DFT results

When monoclinic AsCl6 (C2/m, No. 12) is calculated with r2SCAN+D4, the magnetization M is 0.00 Bohr magnetons per atom.
We ran DFT-r2SCAN on tetragonal SmLiSe2 (I41/amd, No. 141) (remark: 4f moments left out) and found that its magnetization M is 0.00 Bohr magnetons per atom.
We ran DFT-r2SCAN on tetragonal HfLi2N2 (P42/nmc, No. 137) and found that its magnetization M is 0.00 Bohr magnetons per atom.
We ran DFT-HSE06 on trigonal MgBa2F6 (P-3m1, No. 164) and found that its calculated VBM–CBM gap is 9.54 eV.
We ran DFT-r2SCAN on rhombohedral ScBiO3 (R-3, No. 148) and found that its calculated VBM–CBM gap is 3.37 eV.
When trigonal ScLi3O3 (P-31m, No. 162) is calculated with DFT-r2SCAN, the bulk modulus B0 is 107 GPa.
When tetragonal OsScSr2O6 (P4/mmm, No. 123) is calculated with DFT-r2SCAN, the maximum on-site magnetic moment is 1.14 μ_B, the net magnetization is 0.00 T and the energy advantage of parallel spin alignment over the best alternative arrangement is -202.4 meV per magnetic atom. When OsScSr2O6 (P21/c) is measured, the ordered moment is 1.6 μB (powder, for Os, neutron diffraction).
When gamma-SnCsBr3 is calculated with r2SCAN+rVV10, the bulk modulus B0 is 22 GPa.
When monoclinic Ga2VTi5 (Pm, No. 6) is calculated with DFT-PBEsol, the density is 5.85 g/cm^3 and the density of states at the Fermi level is 1.46 per eV per atom.
When monoclinic IrSr2K3O6 (C2/m, No. 12) is calculated with DFT-r2SCAN, the magnetization M is 0.00 Bohr magnetons per atom.
When YMn2P2 (I4/mmm) is calculated with DFT-r2SCAN, the density is 5.38 g/cm^3, the cohesive energy (E_coh) is 4.40 eV/atom and the density of states at the Fermi level is 0.541 per eV per atom.
We ran r2SCAN+U on triclinic CoO (P1, No. 1) and found that its density is 6.42 g/cm^3 and its energy relative to the most stable decomposition products is 22 meV per atom. Experimentally, CoO (Fm-3m) has a density of 6.47 g/cm³ (293 K).
When orthorhombic In3Mn2Li3O8 (C222, No. 21) is calculated with r2SCAN+U, the magnetization M is 0.00 Bohr magnetons per atom.
When CsLiCoS2 (P21/c) is calculated with DFT-r2SCAN, the maximum on-site magnetic moment is 2.25 μ_B, the net magnetization is 0.00 T and the energy advantage of parallel spin alignment over the best alternative arrangement is -102 meV per magnetic atom.
When KEuMn2O6 (P4/mmm) is calculated with PET-OMat, harmonic (on a structure that the potential relaxed and DFT didn't), the MLIP-predicted lowest ω_opt(Γ) (< 0 if imaginary) is 94 1/cm, the ω_max(Γ) (MLIP, no LO-TO splitting) is 559 1/cm, the lowest phonon frequency at cell-doubling wavevectors from a machine-learning potential (negative if imaginary) is -52 1/cm, the MLIP minimum phonon frequency ω_min (negative if imaginary, otherwise 0) is -52 1/cm and the highest phonon frequency from a machine-learned interatomic potential is 597 1/cm.
We ran DFT-PBE on Ta5ReB4 (P4/m) and found that its shear modulus of elasticity is 202 GPa and its modulus of elasticity in tension is 490 GPa.